At the MACE-MPA-0 (machine-learned potential) level, WIr2Co (space group Ama2) shows a bulk modulus of 356 GPa. At the r2SCAN level, Cd1 Pb1 S1 Te1 (space group R3m, No. 160) (pressure: 1.5 GPa) shows a volume of 27 Å³ per atom. According to PBEsol, Be3Zn4S5Se2 (space group R3m) (+4.5% shear strain between [1-100] and [0001]) has a hole mass (harmonic mean over directions) of 0.532 m_e, an energy relative to the unstrained cell of 3.941 meV/atom and a shear stress of 1.565 GPa. At the r2SCAN level, BaSrZr2O6 (space group I-42m) shows a formation energy of -3.6 eV per atom. At the r2SCAN level, TaMoIr2Co4 (space group Cmmm) (remark: doubtful: it includes the strain energy of another functional's geometry) shows a formation energy of -0.2 eV per atom. At the rVV10 level, C6H6Se4 (space group P21, No. 4) (pressure: 1.5 GPa) shows a volume of 13 Å³ per atom. According to MACE-MPA-0 (machine-learned potential), Ba2 Co1 Pt1 Sb2 (space group P-6m2, No. 187) has a shear modulus (Hill average) of 20.61 GPa, a Young's modulus (Hill average) of 54.13 GPa, an elastic constant C11 of 92.74 GPa, an elastic constant C12 of 61.63 GPa, an elastic constant C13 of 19.58 GPa and an elastic constant C33 of 68.46 GPa. According to PBEsol, Pb1 Se3 Sn1 Zn1 (space group I4mm, No. 107) (pressure: 1 GPa) has a volume of 24 Å³ per atom. At the r2SCAN+rVV10 level, disodium hexafluoroiridate (space group P-31m, No. 162) ((0001) plane strained biaxially by +1%) shows a largest spin moment on one atom of 0.601 μB. At the WC level, hcp indium metal shows a volume of 26 Å³ per atom. In experiments on In (I4/mmm), the volume is 26.14 Å³/atom (diffraction). At the PET-MAD-S 1.6 (machine-learned potential) level, Al3 Cu3 Ir1 (space group R3m, No. 160) shows a lowest optical phonon at the zone centre (negative if imaginary) of 58.14 cm⁻¹. At the mBEEF level, Ga1 Mg2 (space group Pnma, No. 62) shows a density of states within about 0.4 eV of the Fermi level of 0.313 states/eV per atom. At the r2SCAN level, Ga2 Mn7 O6 (space group C2/m, No. 12) shows a volume of 12 Å³ per atom. At the PET-OMAD-S (machine-learned potential) level, V3In (space group Cmcm) (remark: doubtful: it relaxed to a cell whose proportions differ from the given one's by over 8%) shows a lowest optical phonon at the zone centre (negative if imaginary) of -106.4 cm⁻¹. According to PET-MAD-S 1.6 (machine-learned potential), H1 K1 Se1 (space group P21/m, No. 11) (remark: doubtful: it relaxed to a cell whose proportions differ from the given one's by over 8%) has a shear modulus (Hill average) of 9.44 GPa, a Young's modulus (Hill average) of 23.18 GPa, a Poisson's ratio (Hill average) of 0.228, a longitudinal speed of sound in a polycrystal of 3.232 km/s, a transverse speed of sound in a polycrystal of 1.918 km/s and an elastic Debye temperature of 214.3 K. According to MACE-MPA-0 (machine-learned potential), In1 N5 Sc2 Y2 (space group Immm, No. 71) has an energy relative to the Imm2 order of 5.673 meV/atom. At the PBEsol level, Cs1 Pd1 Se2 Tl1 (space group Imm2, No. 44) (remark: doubtful) shows a hole mass (harmonic mean over directions) of 0.522 m_e. At the LDA level, Cd3ZnS3Se (space group Amm2) shows a hole mass (harmonic mean over directions) of 0.228 m_e. According to rev-vdW-DF2, hafnium tungstate (space group P-3m1, No. 164) ((0001) plane strained biaxially by -1%) has a calculated band gap of 3.6 eV. At the MACE-MPA-0+D3(BJ) (machine-learned potential) level, Bi1 Cl1 H2 I3 Sc1 (space group P3m1, No. 156) shows a volume of 23 Å³ per atom. At the LAK level, As2 In4 N1 P1 (space group P3m1, No. 156) (pressure: 2 GPa) shows a density of states within about 0.2 eV of the Fermi level of 0.063 states/eV per atom. According to PBEsol, silver indium ditelluride (space group I-42d, No. 122) has a formation energy of -0.2 eV per atom. In the lab, it shows a formation enthalpy of -123 kJ/mol. At the r2SCAN level, Al2 Ir1 Sr2 (space group C2/m, No. 12) shows a volume of 27 Å³ per atom. At the PBEsol level, Hf1 Ni4 Si3 (space group Cmm2, No. 35) shows a bulk modulus of 142 GPa. At the PBEsol level, Ba1 In3 Mg1 (space group I-4m2, No. 119) (+1.5% [100] uniaxial strain) shows a volume of 29 Å³ per atom. At the rev-vdW-DF2 level, carbon dioxide (space group P42/mnm, No. 136) shows a volume of 14 Å³ per atom. As measured, CO2 (Pa-3) has a volume of 14.82 Å³/atom (150 K, diffraction). According to r2SCAN+D3(BJ), ordered HfSe1.75Te0.25 (space group P3m1, No. 156) ((0001) plane strained biaxially by -3%) has a density of states within about 0.4 eV of the Fermi level of 0.150 states/eV per atom, an energy relative to the unstrained cell of 21.39 meV/atom and a mean in-plane stress, positive in tension of -4.440 GPa. According to PBEsol+DMFT, Ag1 Al3 Co3 (space group I4mm, No. 107) has a largest lasting moment of a d shell in the paramagnet of 1.329 μB, a largest instantaneous moment of a d shell of 1.780 μB and a mass enhancement of the quasiparticles of 2.624. According to PET-MAD-S 1.6+D3(BJ) (machine-learned potential), Cd1 Cu2 Se4 Si1 (space group I-42m, No. 121) has a bulk modulus of 67 GPa. According to SCAN+rVV10, Xe (space group Fm-3m) has a volume of 58 Å³ per atom. According to SCAN+rVV10, Hg1 N6 (space group P21/c, No. 14) has a calculated band gap of 2.6 eV. According to PBE0-1/3, Ir8Te5S7 (space group P1) (+2.4% biaxial strain in the (001) plane, other dimensions held) (remark: doubtful) has an onset of strong absorption (10 per μm) of 2.107 eV, a reflectance at 589 nm of 44.41 %, a refractive index at 589 nm of 4.952, an extinction coefficient at 589 nm of 0.459, a refractive index at 193 nm of 2.075 and an extinction coefficient at 193 nm of 2.245.